Computed values

Q: What does r²SCAN give for CoZnInGa(101) surface (#102) (no spin)?
A: The surface energy σ is 1.17 J m⁻².

Task: estimate the r²SCAN+rVV10 result for the (21-30) surface of NF3 (P63mc).
Answer: surface energy σ 0.08 J m⁻²

Task: estimate the r²SCAN result for La3Y9Sc7Al12SbO48 (R3).
Answer: bulk elastic modulus 164 GPa

Measurements on WSi2 (I4/mmm) find a volume of 13.48 Å³/atom (diffraction).
Q: What does r²SCAN give for WSi₂ (#21)?
A: The cell volume per atom is 13.4 Å³ per atom.

Task: estimate the r²SCAN result for Tb₂Au₂In (#127).
Answer: theoretical density 11.72 g/cm^3, formation energy with respect to competing phases -11 meV atom⁻¹ and D(E_F) 0.65 per eV per atom

Task: estimate the r²SCAN+rVV10 result for Pb5Bi2Te8 (C2/m).
Answer: magnetic moment per atom 0.00 μB/atom

Q: What does G0W0 from r²SCAN give for TlSb₂O₆ (#162)?
A: The Fermi-level band narrowing in r2SCAN-based single-shot GW is -7 %, the occupied band width W_occ (G0W0 starting from r²SCAN) is 2.28 eV and the Z(E_F) from r2SCAN-based G0W0 is 0.56.

Q: What does r²SCAN+rVV10 give for TiWMoO8 (P21)?
A: The Young's modulus is 159 GPa.

Q: What does r²SCAN give for KNa₃Li₄(O₂)₄(101̄2) surface (#164)?
A: The VBM depth below vacuum is 2.39 eV.

Q: What does r²SCAN give for Cu₂AuVSe₄(0001) surface (#144) (remark: may be polar)?
A: The surface energy σ is 0.50 J m⁻².

In experiments on Ti2N (P42/mnm), the density is 4.91 g/cm³ (X-ray density).
Q: What does PBEsol give for Ti2N (Pbcn)?
A: The theoretical density is 5.08 g/cm^3, the formation energy with respect to competing phases is 53 meV atom⁻¹ and the D(E_F) is 0.79 per eV per atom.

Task: estimate the r²SCAN+rVV10 result for GeNbCl₈ (#65).
Answer: magnetic moment per atom 0.00 μB/atom